Computed values

At the PBE level, InGa₃Al₂P₆ (No. 8) (biaxially strained by +2.4% in the (100) plane) shows a V/N of 23 Å³/atom.

According to r²SCAN+D3(BJ), SnSb₂O₄ (No. 166) (at a pressure of 2 GPa) has a V/N of 15 Å³/atom.

At the PBEsol level, Re₃Mn₃In₂C₂ (No. 47) (remark: not the ground state) shows a V/N of 13 Å³/atom.

At the PBE level, TiTaCo₆ (No. 123) shows a V/N of 12 Å³/atom.

According to MACE-MPA-0+D3(BJ) (machine-learned potential), wurtzite ZnSe (P63mc) has a V/N of 23 Å³/atom. Experimentally, it has a volume of 22.39 Å³/atom (diffraction).

At the rigid-ion Morse (force field) level, ordered Sn₀.₂₅Ge₀.₂₅Si₀.₅O₂ (No. 5) (-2% uniaxial deformation along [100]) shows a V/N of 19 Å³/atom.

According to PBEsol, rock-salt AgCl (No. 225) has a V/N of 20 Å³/atom. Measurements on it find a volume of 21.33 Å³/atom (diffraction).

At the Tersoff (force field) level, orthorhombic tridymite (SiO₂) (No. 20) (+4.5% uniaxial deformation along [010]) shows a V/N of 16 Å³/atom. Experimentally, unstrained SiO2 (C2221) has a volume of 15.08 Å³/atom (diffraction).

According to PBEsol, Pb₃HfTi₂O₉ (No. 65) has a V/N of 13 Å³/atom.

At the PBEsol level, CdCuZnTe₃ (No. 44) (+0.5% uniaxial deformation along [010]) shows a V/N of 29 Å³/atom.

According to PBE, VHfCN (No. 160) has a V/N of 11 Å³/atom.

At the AM05 level, ordered Hf₀.₅Zr₀.₅O₂ (No. 115) shows a V/N of 11 Å³/atom.

At the r2SCAN level, ordered Sn₀.₁₂₅Si₀.₈₇₅ (No. 38) (biaxially strained by -2% in the (001) plane) shows a V/N of 21 Å³/atom.

At the PBEsol level, chalcopyrite CuGaS2 (I-42d) (+2.4% biaxial strain in the (100) plane) shows a V/N of 19 Å³/atom. As measured, unstrained CuGaS2 (I-42d) has a volume of 18.72 Å³/atom (diffraction).

According to PBE+U, CuCo₇V₄O₁₆ (No. 25) has a V/N of 11 Å³/atom.

At the MACE-MPA-0+D3(BJ) (machine-learned potential) level, BaPbZr₂O₆ (No. 225) shows a V/N of 15 Å³/atom.